DFT-r2SCAN gives Ag3Ta4O12 (Im-3) a shear modulus of 94 GPa and an elastic modulus (E) of 244 GPa. DFT-r2SCAN predicts that Tm6RuTe2 (P-62m) has a shear modulus of 25 GPa and an elastic modulus (E) of 67 GPa. r2SCAN+rVV10 predicts that Sn2Se3 (P21/m) has a shear modulus of 16 GPa and an elastic modulus (E) of 40 GPa. r2SCAN+U gives orthorhombic CaTiO3 (Pnma) a shear modulus of 113 GPa and an elastic modulus (E) of 282 GPa. In the lab, CaTiO3 (Pnma) shows a shear modulus of 106 GPa (ultrasonic interferometry).